Simulation summary

Formula & Symmetry & Case & experiment & Theory & Remark & Electron affinity (EA) [eV] \\
\hline
Si3C2Ge & Imm2, no. 44 & (1 0 0)-oriented surface, 6.4 Å thick film & - & r2SCAN & - & 4.81 \\
Bi5SbTe9 & Cm, no. 8 & 2D sheet, thickness 1 layer & - & HSE06@PBE & - & 4.09 \\
Ba2OS & P3m1, no. 156 & (11-20)-oriented surface, 9.2 Å thick film & - & revTPSS & - & 1.47 \\
antifluorite Ca2Si & - & (1 1 1)-oriented surface, 4.1 Å thick film & - & r2SCAN & - & 1.92 \\
GaAlNP & P3m1 & (11-20) surface, 7.1 Å film & - & PBE & - & 4.33 \\
Mg2Si & - & (111)-cut slab, ~15 Å thick & - & LDA & - & 2.67 \\
HfZrSe4 & P2/c & sheet, 1 layer & - & r²SCAN+D3(BJ) & - & 5.04 \\
ZrNCl & R-3m, no. 166 & 2D sheet, 2-layer-thick film & - & PBE+D2 & - & 4.77 \\
Mg5Se2Te3 & C2/m, no. 12 & (1 0 0)-oriented surface, 4.6 Å thick film & - & PBEsol & - & 4.16 \\
B2 KCl & Pm-3m, no. 221 & (1 1 0)-oriented surface, 8.1 Å thick film & KCl (Fm-3m): electron affinity = 0.4 eV & PBE & - & 1.40 \\
TlBiSeTe & R3m, no. 160 & (11-20)-oriented surface, 8.7 Å thick film & - & PBEsol & - & 3.78 \\
ilmenite NaSbO3 & R-3, no. 148 & (11-20)-oriented surface, 5.3 Å thick film & - & LDA & - & 4.76 \\
gamma-InSe & R3m & sheet, 1 layer & InSe (layered, R3m): electron affinity = 4.45 eV (few layers) & rev-vdW-DF2 & - & 4.65 \\
Sn2AsBr & Pmn21, no. 31 & 2D sheet, thickness 1 layer & - & vdW-DF-cx & - & 4.65 \\
InTe & - & 2D sheet & - & PBEsol & - & 3.81 \\
SnHfS3 & Pnma, no. 62 & (0 1 0)-oriented surface, 5.5 Å thick film & - & PBEsol & - & 4.25 \\
ZrS2 & - & S_Zr^0 center in a sheet, supercell of 36 atoms at an in-plane biaxial strain of -0.75% & - & PBEsol & doubtful & 5.26 \\
ScCu2InO4 & C2/m, no. 12 & (0 1 0)-oriented surface, 6.4 Å thick film & - & LDA & - & 3.94 \\
2H-WSSe & - & 2D sheet, thickness 1 layer & - & HSE06 & doubtful & 3.27 \\
GaAl3PAs3 & Cm, no. 8 & (0 1 0)-oriented surface, 10.0 Å thick film & - & HSE06@PBE & - & 4.21 \\
Ga3SeS2 & C2/m & sheet, 1 layer & - & r²SCAN+rVV10 & - & 3.70 \\
Hf4CP4 & I4/mmm, no. 139 & (1 0 0)-oriented surface, 9.1 Å thick film & - & PBEsol & - & 4.34 \\
GaSb & - & (11-20)-cut slab, ca. 8 Å thick, outermost antimony exchanged for phosphorus & - & PBE+D4 & - & 3.87 \\
Hf2ZrS6 & C2/m & sheet, 1 layer & - & vdW-DF-cx & - & 5.31 \\
Al3NPAs & P3m1, no. 156 & (11-20)-oriented surface, 7.3 Å thick film & - & r2SCAN & - & 3.79 \\
GeSb2Se2Te2 & R3m, no. 160 & 2D sheet, thickness 1 layer & - & LAK & doubtful & 4.93 \\
MgGe3O4 & - & sheet & - & HSE06 & doubtful & 2.79 \\
Pb2SSe & R-3m & (11-20) surface, 4.2 Å film & - & PBE & - & 2.97 \\
Cd3SeTe2 & I-4m2 & (100) surface, 4.5 Å film & - & AM05 & - & 3.18 \\
marcasite-type RuAs2 & Pnnm, no. 58 & (0 1 0)-oriented surface, 12.3 Å thick film & - & r2SCAN & - & 4.82 \\
NaSnN & P63mc, no. 186 & (11-20)-oriented surface, 6.6 Å thick film & - & HSE06@PBE & - & 2.53 \\
WMoSe4 & Pm, no. 6 & 2D sheet, 4-layer-thick film & - & HSE06@PBE & doubtful & 3.69 \\